First-principles data

crystal & symmetry & theory & remark & formation energy [eV/atom] & lab value \\
\hline
pyrite-type ZnO$_{2}$ & - & HSE & doubtful: it includes the strain energy of another functional's geometry & -0.81 & formation enthalpy -300 kJ/mol, or -1.04 eV/atom \\
Ti$_{5}$Pd & Cmmm & BEEF-vdW & - & -0.16 & - \\
Ga$_{2}$BAlN$_{3}$As & Pm & HSE & - & -0.57 & - \\
Sn$_{6}$SiC & P3m1 & GGA-PBEsol & - & 0.49 & - \\
La3Y3Au4Zn2 & I4/mmm & vdW-DF-C09 & doubtful: it includes the strain energy of another functional's geometry & -0.60 & - \\
In$_{2}$STe$_{2}$ & I4$_{1}$md & GGA-PBEsol & - & -0.29 & - \\
Sr2MgCrO6 & I4/m & RPA@r²SCAN & doubtful: it includes the strain energy of another functional's geometry & -2.59 & - \\
Ba$_{3}$Au$_{2}$Cu$_{2}$As$_{4}$ & P$\bar{3}$m1 & LDA & doubtful: it includes the strain energy of another functional's geometry & -0.64 & - \\
TaNb$_{2}$Au$_{3}$ & P4/mmm & HSE & doubtful: it includes the strain energy of another functional's geometry & -0.05 & - \\
Ge$_{3}$O$_{4}$ & P2$_{1}$/c & HSE & doubtful: it includes the strain energy of another functional's geometry & -1.41 & - \\
ZnAlAsO & Pca2$_{1}$ & r²SCAN+rVV10 & - & -1.14 & - \\
Ca$_{2}$Y$_{2}$AgAuSe$_{2}$Te$_{4}$ & Amm2 & vdW-DF3-opt1 & - & -1.29 & - \\
CuInS$_{2}$ & P3m1 & WC & - & -0.44 & CuInS2 (I-42d): formation enthalpy -221.7 kJ/mol \\
CuSnAsTe & R3m & r²SCAN & - & -0.14 & - \\
HgCu$_{2}$S$_{2}$Te & P3m1 & GGA-PBEsol & - & -0.10 & - \\
ScZrP$_{2}$ & I4$_{1}$/amd & GGA-PBEsol & - & -1.53 & - \\
Mg$_{2}$V$_{2}$IBr$_{7}$ & Cm & HSE06+D3(BJ) & not the ground state & -1.71 & - \\
KLi$_{2}$As & Pmmn & TM & - & -0.61 & - \\
Heusler LiIrGa$_{2}$ & - & GGA-PBEsol & - & -0.51 & - \\
ZrNbGa$_{2}$Sb$_{2}$ & P4mm & rev-vdW-DF2 & - & -0.36 & - \\
NiRu$_{3}$Co$_{4}$ & C222 & optPBE-vdW & - & 0.13 & - \\
Zr$_{2}$Nb$_{2}$SnGe & Cmcm & HSE & - & -0.63 & - \\
TaIr & Cmmm & optB86b-vdW & doubtful: it includes the strain energy of another functional's geometry & -0.55 & - \\
Sr$_{2}$Mg$_{5}$Ga$_{3}$ & Amm2 & r²SCAN & - & -0.27 & - \\
AlSiP & R3m & MACE-MPA-0 (machine-learned potential) & - & -0.36 & - \\
NbTi$_{2}$RuN$_{4}$ & P3m1 & AM05 & doubtful: it includes the strain energy of another functional's geometry & -0.95 & - \\
PbHg4SeTe4 & R3m & LDA & doubtful: it includes the strain energy of another functional's geometry & -0.10 & - \\
Hf$_{2}$ZrS$_{2}$TeSe$_{3}$ & Cm & r²SCAN+D3(BJ) & - & -1.57 & - \\
Sc$_{4}$In$_{3}$N$_{7}$ & R$\bar{3}$m & r²SCAN+rVV10 & doubtful: it includes the strain energy of another functional's geometry & -1.29 & - \\
Sc$_{2}$Zr$_{2}$FeRuCo$_{2}$ & I4mm & AM05 & - & -0.37 & - \\
PdAuIn2 & P4/mmm & SevenNet-l3i5 (machine-learned potential) & doubtful: it relaxed to a cell whose proportions differ from the given one's by over 8% & -0.31 & - \\
In$_{2}$Al$_{2}$NSb$_{3}$ & Pmm2 & HSE & - & -0.04 & - \\